According to DFT-r2SCAN, Pb5S4Te in R-3m (+2% biaxial strain in the (11-20) plane, other dimensions held) has a strain energy of 8.415 meV per atom and an average in-plane stress (tensile positive) of 2.284 GPa.

At the DFT-HSE06 level, Hf3 S8 Sr2 in #12 shows a computed minimum direct band gap of 2.723 eV.

At the rigid-ion Morse (force field) level, Ca1 O2 Zn1 in #62 shows a Debye temperature from elastic constants of 534.3 K.

At the PBE0 level, Ca1 Mg5 Se6 in #12 ((100)-plane biaxial strain: +1%) shows a computed minimum direct band gap of 3.871 eV.

According to DFT-PBEsol, Cs1 H6 Ir1 Sr1 in #216 has an atomic volume of 14.7 Å³/atom.

According to DFT-HSE06, ordered K0.75Rb0.25MgBi in #107 has a frequency of the highest optical mode at Γ in the computed cell of 250.9 cm^-1 and an energy relative to the composition-weighted average of RbMgBi and KMgBi in their P4/nmm forms of 1.575 meV per atom.

At the TASK level, GaTe (gallium telluride) in #166 shows a computed bandgap of 0.98 eV. As measured, GaTe (monoclinic layered, C2/m) has a band gap of 1.66 eV (photoluminescence).

According to PET-OMAD-S (machine-learned potential), C4 Nb1 Ti2 W1 in #160 has a bulk modulus B0 of 275 GPa.